Simulation summary

Ba6O8Ti [Fm-3m]; rigid-ion Morse (force field); volume per atom: 20.5 Å³/atom
Co7Pb [I4/mmm]; PBEsol; volume per atom: 11.8 Å³/atom
C22H24S2 [P-1], at 2 GPa; HSE06+D3; volume per atom: 8.3 Å³/atom; vs measured: C22H24S2 (P-1) at ambient pressure: volume = 9.79 Å³/atom (300 K, diffraction)
C7H6N4S3 [P-1]; HSE06+D3; volume per atom: 12.5 Å³/atom; vs measured: volume = 12.04 Å³/atom (100 K, diffraction)
Bi2MgSn [I-42d]; PET-OMAD-S (machine-learned potential); volume per atom: 37.3 Å³/atom
In4IrPt3Sr2 [P-4m2]; r2SCAN+SOC; volume per atom: 22.9 Å³/atom
AgCo [R-3m], under an applied pressure of 6 GPa; MACE-MPA-0 (machine-learned potential); volume per atom: 14.1 Å³/atom
chalcopyrite silver aluminum telluride, biaxially strained by +1.5% in the (100) plane; PET-MAD-S 1.6+D3(BJ) (machine-learned potential); volume per atom: 30.4 Å³/atom; vs measured: unstrained AgAlTe2 (I-42d): volume = 29.31 Å³/atom (diffraction)
Na2Se3Si [Cmc2_1], biaxially strained by +1% in the (001) plane; PET-OMat-S+D3(BJ) (machine-learned potential); volume per atom: 27.4 Å³/atom
GeMn4SiV2 [P4/mmm]; r2SCAN; volume per atom: 11.4 Å³/atom
trigonal barium disilicide, uniaxial strain ∥ [11-20]: -0.8%; PBEsol; volume per atom: 24.6 Å³/atom; vs measured: unstrained BaSi2 (P-3m1): volume = 25.20 Å³/atom (diffraction)
PbSc4Te3 [Pm-3m]; PBEsol; volume per atom: 24.7 Å³/atom
Ag4Bi [C2/m]; PET-MAD-S 1.6 (machine-learned potential); volume per atom: 19.9 Å³/atom
InGa2AlSb4 [Aem2]; r2SCAN; volume per atom: 30.5 Å³/atom
CdCs2Sb2Sr [P-4m2]; HSE06; volume per atom: 42.0 Å³/atom
Al7Ti [Fm-3m]; OFR2; volume per atom: 15.8 Å³/atom